Simulation summary

| crystal | symmetry | system | theory | remark | result | observed |
|---|---|---|---|---|---|---|
| RuPt3 | - | (110) film, about 10 Å thick ({100} on the underlying cubic axes), with Pd for the outermost Pt | GGA-PBEsol | - | calculated band gap 0.00 eV | - |
| Ru₆RhAl₇ intermetallic | P4/mmm, #123 | - | HSE06 hybrid DFT | - | energy of formation -0.91 eV/atom | - |
| Al₂B₃N₅ | Imm2, #44 | Ga substituting for B (site 2 of 2), 6.67% Ga | optB88-vdW | - | calculated widest gap near the Fermi level 3.369 eV; calculated gap between filled and empty levels 3.369 eV | - |
| (0 1 0) RbCl₂F surface | Cm, #8 | 6.9 Å film | HSE06 hybrid DFT | - | calculated band gap 4.23 eV | - |
| La4CoTe2 | I4/mmm | (100) surface, 7.3 Å film | r2SCAN meta-GGA | - | mean distance to the nearest neighbour 2.897 Å; distance between the film's outermost nuclei 5.646 Å; shortest distance between two atoms 2.392 Å | - |
| Fr2AgAuCl6 | I4/mmm | (100) surface, 7.2 Å film | r2SCAN meta-GGA | - | surface energy 0.16 J/m2 | - |
| Pt5NiAs | Pmmm | Sb substituting for As, 1 in 4 | r2SCAN meta-GGA | doubtful: it includes the strain energy of another functional's geometry | substitution energy -0.24 eV | - |
| IrPTe | Pmn2₁, #31 | - | HSE06 hybrid DFT | - | calculated band gap 0.96 eV | - |
| MgPdGa intermetallic | Pnma, #62 | (0 1 0) face, 4.2 Å film | GGA-PBEsol | doubtful | density of states within about 0.2 eV of the Fermi level 0.413 states/eV per atom | - |
| BaCoF6 | R-3m | neutral F vacancy, 32-atom cell | HSE06 hybrid DFT | doubtful | calculated widest gap near the Fermi level 1.281 eV | - |
| Sc2SbSe | Pmmn | (001) surface, 6.9 Å film | DFT-LDA | - | density of states within about 0.2 eV of the Fermi level 0.585 states/eV per atom | - |
| TbOCl | P4/nmm | - | HSE06 hybrid DFT | - | net moment 2.00 μB/atom | - |
| TiAl3-type Pd₃In | I4/mmm, #139 | Fe substituting for Pd (site 2 of 2), 1 in 24 | BEEF-vdW | - | density of states within about 0.4 eV of the Fermi level 0.508 states/eV per atom; spin polarisation near the Fermi level -19.91 %; net spin moment of the cell 3.415 μB; largest spin moment on one atom 3.022 μB | - |
| orthorhombic GeS | Pnma | W substituting for Ge, 1 in 16 | HSE06 hybrid DFT | doubtful: the moment doesn't fit the electron count, so bands are partly filled on this k-mesh | calculated widest gap near the Fermi level 0.790 eV; calculated gap between filled and empty levels 0.000 eV; net spin moment of the cell 2.5 μB; largest spin moment on one atom 2.024 μB | undoped GeS (Pnma): band gap 1.59 eV (single crystal, room-temperature absorption) |
| La2GeMoO8 | I-4 | Al substituting for Ge, 1 in 5 | GGA-PBEsol | - | substitution energy -0.47 eV | - |
| hafnium vanadium germanide HfVGe | P4/nmm, #129 | (1 0 0) face, 3.7 Å film | PBEsol+DMFT | - | calculated band gap 0.00 eV | - |